LaYCu2Ni2 in P-3m1 by DFT-HSE06 (remark: doubtful: it includes the strain energy of another functional's geometry) -> formation energy -0.3 eV per atom
ordered Mg0.5Hg0.5Te in C2/c by DFT (LDA) -> volume 28 Å³ per atom
BaCaNH in P63mc by WC -> calculated band gap 1.8 eV
Cd3Pb3S2Se4 in P3m1 by DFT-r2SCAN -> volume 32 Å³ per atom
Mo2SbTe3 in P-3m1 by HSE03 -> calculated band gap 0.0 eV
1T-HfS2 in P-3m1, -2% uniaxial strain along [0001] by TASK -> calculated band gap 2.0 eV [experiment: HfS2 (P-3m1): band gap 1.96 eV (n-type)]
FePd2Ga in P4/mmm by DFT (LDA) -> formation energy -0.3 eV per atom
La3RhSe2 in I4/mmm by AM05 (remark: doubtful: it includes the strain energy of another functional's geometry) -> formation energy -1.5 eV per atom
VCu2 in Immm by DFT-HSE06 -> volume 12 Å³ per atom
Ca2AlTaO6 in Fm-3m by DFT-PBEsol -> volume 11 Å³ per atom
SnTe2 in P63mc, biaxially strained by -3% in the (0001) plane, cell otherwise fixed by r2SCAN-L (remark: doubtful) -> density of states within about 0.2 eV of the Fermi level 0.389 states/eV per atom
Ba2LuWO6 in P4/mmm, uniaxially strained by -2% along [100] by MVS -> density of states within about 0.2 eV of the Fermi level 0.135 states/eV per atom
AlVNb2O8 in Cm, spins ferromagnetic by DFT-HSE06 -> net magnetic moment 0.2 μB per atom
RbLi2BrCl2 in Immm, uniaxially strained by +1.6% along [010] by DFT-r2SCAN -> energy relative to the unstrained cell 0.432 meV/atom, uniaxial stress, positive in tension 0.352 GPa
LiSc2BiO6 in R3, under biaxial strain of -1.5% in the (0001) plane by BEEF-vdW -> hole mass (harmonic mean over directions) 2.074 m_e, energy relative to the unstrained cell 4.741 meV/atom, mean in-plane stress, positive in tension -3.882 GPa
Co3Ni5Sn4 in P3m1 by SevenNet-l3i5 (machine-learned potential) -> shear modulus (Hill average) 13.03 GPa, Young's modulus (Hill average) 37.87 GPa, elastic constant C11 190.8 GPa, elastic constant C12 161.8 GPa, elastic constant C13 75.74 GPa, elastic constant C33 211.4 GPa
CsNa2TaSe3O in Cm, at 3 GPa by DFT-HSE06 -> calculated smallest direct gap 3.614 eV, hole mass (harmonic mean over directions) 1.029 m_e
Ca2Ir3Sn in R-3m by DFT-r2SCAN -> density of states within about 0.2 eV of the Fermi level 0.753 states/eV per atom
MgFeCl6 in R-3, spins alternating (0001) planes by SOGGA -> largest spin moment on one atom 1.653 μB
TaMo3S7Se in P3m1 by DFT (LDA) (remark: doubtful: it includes the strain energy of another functional's geometry) -> formation energy -1.1 eV per atom
Ir3Pd2 in I4/mmm by DFT (LDA) -> density of states within about 0.2 eV of the Fermi level 1.403 states/eV per atom
HgCd6Te7 in I-4m2 by DFT-HSE06 -> calculated smallest direct gap 1.211 eV
B1 KBr, uniaxially strained by +1.5% along [111] by DD-RSH-CAM -> calculated smallest direct gap 7.611 eV [experiment: unstrained KBr (Fm-3m): band gap 7.4 eV]
tetragonal CaTiO3 in I4/mcm by DFT-PBEsol -> calculated smallest direct gap 2.340 eV [experiment: CaTiO3 (orthorhombic perovskite, Pnma): smallest direct gap 3.5 eV (Gamma-Gamma, approximate)]
Pd in Fm-3m, under biaxial strain of -1.5% in the (111) plane by LAK -> calculated band gap 0.0 eV [experiment: unstrained Pd (Fm-3m): band gap 0 eV (a metal, no gap)]
ordered Mg0.6Hg0.2Zn0.2S in R3m by DFT-PBEsol -> volume 22 Å³ per atom
H6NiO3F3 in R3m by DFT-r2SCAN -> density of states within about 0.4 eV of the Fermi level 0.196 states/eV per atom, spin polarisation near the Fermi level 99.91 %, largest spin moment on one atom 0.968 μB
CH7N7O4 in Pc by PET-OMAD-S+D3(BJ) (machine-learned potential) -> volume 9 Å³ per atom [experiment: volume 9.59 Å³/atom (293 K, diffraction)]
CdHgOTe in P-4, under biaxial strain of +0.75% in the (001) plane by MACE-MPA-0+D3(BJ) (machine-learned potential) -> energy relative to the unstrained cell 0.094 meV/atom, mean in-plane stress, positive in tension 0.083 GPa
CaPdNi in Imma by SevenNet-0 (machine-learned potential) (remark: without LO-TO splitting) -> highest zone-center phonon frequency 217 cm⁻¹
h-BN, uniaxially strained by -1.2% along [1-100] by GFN1-xTB (tight binding) -> energy relative to the unstrained cell 3.244 meV/atom, uniaxial stress, positive in tension -9.476 GPa
UCoGa in P-62m, biaxially strained by +2.4% in the (0001) plane, cell otherwise fixed by TM -> density of states within about 0.2 eV of the Fermi level 1.049 states/eV per atom, spin polarisation near the Fermi level 28.75 %, largest spin moment on one atom 1.672 μB